SrCa6Cd (P4/mmm)
functional: PBEsol
formation energy: -0.04 eV per atom

SrSi2 (I4/mmm)
functional: PBE
formation energy: 0.10 eV per atom
experimental value: SrSi2 (I41/amd): formation enthalpy -120.9 kJ/mol (298 K, Knudsen effusion mass spectrometry and weight loss)

GeSSe (Pc)
functional: LDA
computed energy gap: 1.28 eV

SiO2 (P3221), P = 9 GPa
functional: PBE
ρ_calc: 2.971 g/cm3
average nearest-neighbor distance: 1.616 Å
closest interatomic contact involving silicon: 1.616 Å
experimental value: SiO2 (β-quartz (low-temperature form, trigonal), P3121) at ambient pressure: density 2.65 g/cm³ (293 K)